We ran DFT-PBEsol on F3 O4 P1 Sn3 (R3, no. 146) (remark: without LO-TO splitting) and found that its highest optical phonon frequency at Γ is 1025 cm^-1. In the lab, it shows a highest zone-centre phonon of 1058 cm⁻¹ (powder, FTIR absorption in KBr).
We ran PET-OMat-S (machine-learned potential) on RbLi2AsBr6 (R-3) (remark: without LO-TO splitting) and found that its highest optical phonon frequency at Γ is 271 cm^-1.